Simulation summary

tetragonal Fe₂Ni in I4/mmm, neutral Fe monovacancy, 27-site supercell, μ_Ni at the Ni-rich limit; PET-OMat-S (machine-learned potential); formation energy 1.7 eV
trigonal Hg₂SSe in P3m1, (112̄0) surface, 6.4 Å thin film; DFT (PBEsol); electron affinity 4.5 eV
monoclinic WMoS₂Se₂ in Pm, nanosheet, 2-layer stack; DFT-LDA; electron affinity 4.3 eV
orthorhombic Ga₄AlSb₅ in Imm2, (100) surface, 4.3 Å thin film; PBEsol+D3; ionization potential 4.9 eV
TiNbAlC in P-3m1, neutral C interstitial, 32-atom cell, from the pure elements; PET-OMat-S (machine-learned potential); formation energy 1.3 eV
hcp Co; SevenNet-0 (machine-learned potential); volume 11 Å³/atom [lab value: volume = 11.07 Å³/atom (diffraction)]
TiNbRu2 in P4/mmm, (110) surface, 8.6 Å film; revPBE (remark: doubtful: it includes the strain energy of another functional's geometry); surface energy 2.0 J/m2
monoclinic InGa₄P₃As₂ in Cm, (010) surface, 5.9 Å thin film; HSE06@PBE; calculated smallest direct gap 1.423 eV
wolframite-type MnMoO4 in P2/c, (001) surface, 9.9 Å film; DFT (PBE) (remark: not the ground state); largest spin moment on one atom 3.848 μB
trigonal Ni₂In₃ in P3̄m1, (0001) surface, 15.7 Å thin film; DFT-LDA; surface energy 1.3 J/m2
hexagonal TaMoC₂ in P6̄m2, (112̄0) surface, 5.9 Å thin film; DFT (PBEsol); density of states within about 0.2 eV of the Fermi level 0.682 states/eV per atom
monoclinic HfZrGeSi₃N₈ in Pm; DFT (PBE); electron effective mass 1.03 m_e
hexagonal FeTe in P63/mmc, (11-20) surface, 4.0 Å film; DFT (PBEsol); mean distance to the nearest neighbour 2.575 Å; distance between the film's outermost nuclei 3.111 Å; shortest distance between two atoms 2.491 Å
tetragonal Co₃Pt₂Cu₃ in P4̄m2, Ag-for-Pt substitution (next to 8 Co and 4 Cu), doped with 25% silver; DFT (r2SCAN); density of states within about 0.4 eV of the Fermi level 0.771 states/eV per atom; spin polarisation near the Fermi level -70.06 %; net spin moment of the cell 12.96 μB; largest spin moment on one atom 2.093 μB
orthorhombic Pt₃Au₂Ag in Amm2, (010) surface, 4.2 Å thin film; DFT (PBEsol); mean distance to the nearest neighbour 2.648 Å; distance between the film's outermost nuclei 2.808 Å; shortest distance between two atoms 2.486 Å
monoclinic Sc₂In₂AlN₅ in C2/m; PET-OMat-S (machine-learned potential); lowest optical phonon at the zone centre (negative if imaginary) 105.2 cm⁻¹